Pb4Fe6O13 in Fmm2 was studied in PBE+U, where its magnetic moment equals 0.00 μ_B/atom. A two-dimensional crystal of FeCrO<sub>4</sub> (ferrous chromate) (in-plane uniaxial ε = -1.5%, ⊥ shortest lattice translation) was studied in PBE+U, where its magnetic moment equals 1.00 μ_B/atom. Within LDA (VWN), rocksalt manganese monoselenide (remark: not the ground state) is found to have a magnetic moment of 2.24 μ_B/atom. NiAs-type chromium(II) telluride in P6<sub>3</sub>/mmc was studied in HSE06, where its magnetic moment equals 1.99 μ_B/atom. As measured, it has a saturation moment per atom of 1.065 μB (10 K, magnetisation against field).